DFT results

compound, symmetry, case, functional, atomic volume [Å^3/atom], measured
brownmillerite Sr2Fe2O5, Pbcm, +1.6% uniaxial deformation along [010], SevenNet-0 (machine-learned potential), 14.2, unstrained Sr2Fe2O5 (Ima2): volume = 13.57 Å³/atom (diffraction)
Ru3Pt, Imm2, -, DFT (PBEsol), 13.7, -
Zr4VC3N2, R-3m, -, SG4, 11.5, -
Cd3SbBr3, Pm-3m, -, PET-MAD-S 1.6 (machine-learned potential), 28.2, -
La2GeI2, R-3m, -, DFT (LDA), 35.5, volume = 37.51 Å³/atom (diffraction)
TcOF4, C2/c, -, BEEF-vdW, 15.5, TcOF4 (P63/m): volume = 15.43 Å³/atom (diffraction)
arsenic monoselenide, P2_1/c, +1% uniaxial deformation along [010], MACE-MPA-0+D3(BJ) (machine-learned potential), 27.2, unstrained AsSe (P21/c): volume = 26.63 Å³/atom (diffraction)
potassium hexabromostannate(IV), I4/m, -, LAK, 32.8, -
CaMgC2N4, R-3m, -, DFT (PBEsol), 12.5, -
Cs2Rb2TeSe, P21/m, -, MACE-MPA-0+D3(BJ) (machine-learned potential), 49.2, -
CaNi4Ga3, R-3m, -, DFT (r2SCAN), 14.7, -
Y3Sc2GaN6, Pmm2, -, MACE-MPA-0 (machine-learned potential), 13.0, -